First-principles data

- ordered Sr0.5Ca0.5Br [R-3m], -1.5% uniaxial deformation along [1-100]: r2SCAN volume per atom 40.1 Å3/atom
- MoO3 [P-421m]: r2SCAN volume per atom 14.2 Å3/atom [measured: MoO3 (Pnma): volume 12.69 Å³/atom (diffraction)]
- CdAl2SeTe3 [P1]: PBEsol volume per atom 30.1 Å3/atom
- ordered Cd0.25Zn0.75Se [R3m], under an applied pressure of 3 GPa: PBEsol volume per atom 22.7 Å3/atom
- Ba2ScAsO6 [Fm-3m]: SevenNet-0 (machine-learned potential) volume per atom 13.3 Å3/atom
- Mg2HgZnTe4 [P3m1]: PBEsol volume per atom 32.2 Å3/atom
- tellurobismuthite (Bi2Te3), -1.2% uniaxial deformation along [1-100]: r2SCAN+D4 volume per atom 35.1 Å3/atom [measured: unstrained Bi2Te3 (R-3m): volume 33.87 Å³/atom (diffraction)]
- CuZrGe [I4/mmm]: r2SCAN volume per atom 16.3 Å3/atom
- ordered InTe0.5Se0.5 [P4mm]: PBEsol volume per atom 27.2 Å3/atom
- B6P2AsSb3 [P3m1]: PET-MAD-S 1.6 (machine-learned potential) volume per atom 15.2 Å3/atom
- In2AlPSb2 [Imm2]: B3LYP volume per atom 30.9 Å3/atom
- ordered Sn0.125Ge0.125Si0.75 [Pmm2], under an applied pressure of 2 GPa: PBEsol volume per atom 21.5 Å3/atom